formula & space group & case & method & remark & result & measured \\
\hline
ScLuAl2O6 & P-3m1 & N substituting for O (site 1 of 3), 1 in 18 & r2SCAN+rVV10 & - & net μ$_{spin}$ per cell 1 μ_B; maximum spin magnetic moment on a single atom 0.483 μ_B & - \\
Cs7K5In2As6 & Pm & - & r2SCAN+D3(BJ)-ATM & doubtful & harmonic mean of the directional hole effective masses 2.794 mₑ & - \\
2H-AlCuO$_{2}$ & - & - & HSE06 & - & calculated lowest direct band-gap energy E$_{dir}$ 3.946 eV & - \\
Al$_{6}$NbTi & C2/m & Ge dopant on an Al site (next to 8 Al, 1 Nb and 3 Ti), 1 in 18 & PET-OMat-S (machine-learned potential) & - & energy of substitution 0.3 eV & - \\
ordered AlP$_{0.25}$As$_{0.75}$ & Amm2 & neutral Al vacancy (next to 4 As), 64-atom cell & LDA & doubtful & net μ$_{spin}$ per cell 0.357 μ_B; maximum spin magnetic moment on a single atom 0.081 μ_B & - \\
GeSiTi & F222 & (110) slab, 6.4 Å film & LDA & - & density of states N(E) averaged over approximately E$_{F}$ ± 0.2 eV 0.481 states/eV per atom & - \\
wurtzite GaSb & - & (10-10) slab, 7.5 Å film & PBEsol & - & surface energy σ 0.5 J m⁻² & - \\
clinopyroxene GeMgO$_{3}$ & C2/c & (001) slab, 10.2 Å film & PBE & - & calculated band-gap energy 2.6 eV & bulk GeMgO3 (Pbca): optical gap 5.68 eV (polycrystal, 295 K, diffuse reflectance) \\
Al & Fm-3m & (001) surface, 4.0 Å film & PBE & - & surface energy σ 1.0 J m⁻² & Al (Fm-3m): mean surface energy 0.98 J/m² (crystal-vapor) \\
fcc Ac & - & (110) slab, 11.7 Å film & LDA & doubtful: it includes the strain energy of another functional's geometry & surface energy σ 0.8 J m⁻² & - \\
S$_{2}$W & P6$_{3}$/mmc & free-standing 2D crystal, 1 layer & r2SCAN & doubtful: it includes the strain energy of another functional's geometry & formation energy per atom -0.9 eV atom⁻¹ & - \\
cubic perovskite CsCdF3 & Pm-3m & Ag substituting for Cd, 1 in 7 & LDA & - & net μ$_{spin}$ per cell 1 μ_B; maximum spin magnetic moment on a single atom 0.498 μ_B & - \\
Cs$_{2}$NiO$_{2}$ & I4/mmm & (110) slab, 9.2 Å film & PBE+U & - & ionization energy 3.6 eV & - \\
C$_{3}$Ge$_{4}$Si$_{7}$ & R3m & - & PBEsol & - & density of states N(E) averaged over approximately E$_{F}$ ± 0.4 eV 0.127 states/eV per atom & - \\
Y2PCl3 & P4/mmm & Te substituting for P, 1 in 4 & PBEsol & - & density of states N(E) averaged over approximately E$_{F}$ ± 0.4 eV 0.124 states/eV per atom & - \\
BiLiO$_{3}$ & R-3 & - & HSE06@PBE & - & calculated band-gap energy 2.5 eV & BiLiO3 (Pccn): optical gap 1.8 eV (diffuse reflectance) \\
L10 InMg & - & (101) slab, 13.1 Å film & PBE+D3(BJ) & - & density of states N(E) averaged over approximately E$_{F}$ ± 0.2 eV 0.456 states/eV per atom & - \\
CoFe$_{2}$Mn & P4/mmm & - & AM05 & - & magnetic moment per atom 1.9 μB/atom & - \\
GaLiS$_{2}$ & R3m & (11-20) slab, 3.6 Å film & PBE & - & surface energy σ 0.0 J m⁻² & - \\
ScAlP2 & P3m1 & - & PET-OMat-S (machine-learned potential) & - & atomic volume 24 Å³/atom & - \\
GaAl3N4 & R-3m & neutral O interstitial, 32-atom cell, from the pure elements & revPBE & doubtful: it includes the strain energy of another functional's geometry & E$_{form}$ 2.7 eV & - \\
AsNbPTa & Imm2 & - & PET-OMat-S (machine-learned potential) & without LO-TO splitting & maximum zone-center phonon frequency (no LO-TO splitting) 368 cm-1 & - \\
NbO$_{4}$Ti & I-4m2 & - & HSE03 & - & maximum spin magnetic moment on a single atom 0.452 μ_B & - \\
δ-NW & P-6m2 & (11-20) slab, 5.7 Å film & r2SCAN & doubtful: it includes the strain energy of another functional's geometry & surface energy σ 1.8 J m⁻² & - \\
GeO$_{8}$SnTi$_{2}$ & P3 & - & LDA+U & - & atomic volume 21 Å³/atom & - \\
Al$_{2}$CuNi & Cm & (010) slab, 7.3 Å film & BLYP & doubtful & density of states N(E) averaged over approximately E$_{F}$ ± 0.2 eV 0.405 states/eV per atom & - \\
Ge$_{9}$Si$_{5}$ & Cm & In dopant on a Si site (site 2 of 5), 1 in 15 & PET-OMAD-S (machine-learned potential) & - & energy of substitution 0.6 eV & - \\
ordered MoS$_{0.75}$Te$_{1.25}$ & Pm & free-standing 2D crystal, 1 layer & LDA & doubtful & workfunction 5.2 eV & - \\
CaCu$_{2}$Si$_{2}$ & I4/mmm & (100) slab, 4.1 Å film & r2SCAN & - & workfunction 3.8 eV & - \\
GeSSe$_{3}$Sn & Pm & - & SCAN & - & calculated lowest direct band-gap energy E$_{dir}$ 0.515 eV & - \\
MnNiTe2 & R-3m & - & PET-OMat-S (machine-learned potential) & - & lowest zone-center optical phonon frequency (negative if imaginary) 72.46 cm-1 & - \\
AgAl & R-3m & (10-10) slab, 6.7 Å film & RPBE & - & density of states N(E) averaged over approximately E$_{F}$ ± 0.2 eV 0.309 states/eV per atom & - \\